Calculated properties

[PBE+D3(BJ)] cadmoselite (CdSe), +2.4% biaxial strain in the (0001) plane, other dimensions held: electron effective mass m* = 0.06 m0 [experiment: unstrained CdSe (wurtzite, P63mc): electron mass = 0.13 m_e (300 K)]
[r²SCAN] Au2SiP2 in Cmcm: V/N = 19.7 Å^3/atom
[MACE-MPA-0 (machine-learned potential)] In2ScAlO6 in P-6m2: bulk elastic modulus = 159 GPa
[optB88-vdW] Ga2InP3 in P3m1: hole effective mass m_h* harmonically averaged over directions = 0.186 m0
[PBE+D3(BJ)] WSe3 in P4/ncc, -1% biaxial strain in the (001) plane: hole effective mass m_h* harmonically averaged over directions = 0.628 m0, strain energy = 2.383 meV per atom, ⟨σ_∥⟩ (tension positive) = -1.373 GPa
[HSE06@PBE] Ga2GeSiO7 in Cm, on the lattice of In2GeSiO7: theoretical direct band gap = 3.400 eV
[PBE] Fe2CoNi in Imm2: DOS near E_F (about ±0.2 eV) = 1.001 states/eV per atom, average v_F = 2.516 10⁵ m/s, spin polarization ratio near the Fermi energy = -53.74 %, maximum site-projected spin moment = 2.472 Bohr magnetons
[PBE] Sn2VSe6, 2D form, +0.75% biaxial strain in its plane: DOS near E_F (about ±0.2 eV) = 0.490 states/eV per atom, spin polarization ratio near the Fermi energy = 52.47 %, maximum site-projected spin moment = 1.048 Bohr magnetons, strain energy = 0.777 meV per atom, mean in-plane stress (σ_xx + σ_yy)/2 (negative in compression) = 0.486 N/m
[PBEsol] Li3Co2AuO6 in C2/m, on the lattice of Li3Co2CuO6: average distance from each atom to its closest neighbor = 1.904 Å, average of the 6 shortest interatomic distances from the Au site = 2.158 Å
[PBE+D3(BJ)] PtNiSe2 in R3m, on the lattice of PtNiTe2: theoretical energy band gap = 0.00 eV
[PBEsol] MnVSi2 in P2_1: ΔH_f = -0.52 eV atom⁻¹
[PBE+D3(BJ)] WSeTe in P-6m2, -1.5% biaxial strain in the (0001) plane: (0001) out-of-plane strain = 0.635 %
[rSCAN] FeSbO4 in Cmmm, +1.2% uniaxial strain along [010]: maximum site-projected spin moment = 4.136 Bohr magnetons
[PBE+D3] Pb3GeSn2 in Imm2, +4.5% shear strain between [100] and [010]: DOS near E_F (about ±0.2 eV) = 0.216 states/eV per atom, strain energy = 2.475 meV per atom, shearing stress = 0.462 GPa
[PW91] Al13Os4 in C2/m, +1.5% uniaxial strain along [100]: DOS near E_F (about ±0.4 eV) = 0.248 states/eV per atom
[PBE] atokite (Pd3Sn), +1% uniaxial strain along [111]: V/N = 16.9 Å^3/atom [experiment: unstrained Pd3Sn (Pm-3m): volume = 15.71 Å³/atom (diffraction)]
[rev-vdW-DF2] NiAuAg6In4 in Cm, -2% biaxial strain in the (010) plane: theoretical energy band gap = 0.00 eV
[HSE06@PBE] WMoS2Se2, 2D form: theoretical direct band gap = 1.990 eV
[MACE-MPA-0 (machine-learned potential)] Sn2Si3C5 in R3m: Voigt–Reuss–Hill shear modulus = 96.37 GPa, E_Hill = 242.5 GPa, single-crystal elastic constant C11 = 293.8 GPa, single-crystal elastic constant C12 = 86.16 GPa, single-crystal elastic constant C13 = 91.57 GPa, single-crystal elastic constant C33 = 390.0 GPa
[SCAN] rock-salt InN: V/N = 12.5 Å^3/atom [experiment: InN (P63mc): volume = 15.39 Å³/atom (diffraction)]
[EAM (force field)] Ti2CuAl in Pmmm, +3% shear strain between [001] and [100] (remark: doubtful: it relaxed to a cell whose proportions differ from the given one's by over 8%): strain energy = 0.969 meV per atom, shearing stress = 0.634 GPa
[PET-OMat-S (machine-learned potential)] Hf2ZrC2N in P3m1, +1.2% biaxial strain in the (0001) plane: strain energy = 5.543 meV per atom, ⟨σ_∥⟩ (tension positive) = 5.877 GPa
[PBE] Pb2TeS in P4/mmm: bulk elastic modulus = 44 GPa
[r²SCAN] Cs4Ge3S3 in Fmm2, at 1.5 GPa: a-axis length = 8.814 Å, b lattice parameter = 10.16 Å, lattice parameter c = 15.27 Å, ρ = 4.107 g/cm3, average distance from each atom to its closest neighbor = 2.783 Å, minimum first-shell coordination distance d_min of S = 2.206 Å